Compound; Space group; System; Theory; Result; experiment
CaHoCd4; Immm; -; DFT (r2SCAN); mean atomic volume 24.7 Å3/atom; -
GeSe2; Fdd2; -; HSE06+D3; E_form -0.28 eV per atom; GeSe2 (phase not stated): formation enthalpy -90 kJ/mol (298 K)
Cu8Mg4Ge4PTe15; Cm, #8; (30-1) surface plane; DFT (r2SCAN); surface energy per unit area 0.42 J/m2; -
Ge11SiN16; Pm, #6; -; r2SCANh; E_form -0.27 eV per atom; -
quartz-type boron phosphate; -; -; r2SCAN+rVV10; mean atomic volume 9.4 Å3/atom; volume 9.48 Å³/atom (diffraction)
MoOsZn4; F-43m; (111) surface, slab: large; RPBE; RPBE adsorption energy of S -1.86 eV; -
SrMg4Fe3P16O48; P-1; -; r2SCAN+U; mean atomic volume 12.5 Å3/atom; -
Mo3Al2C; P4_132, #213; (111) surface plane; DFT (LDA); surface energy per unit area 2.58 J/m2; -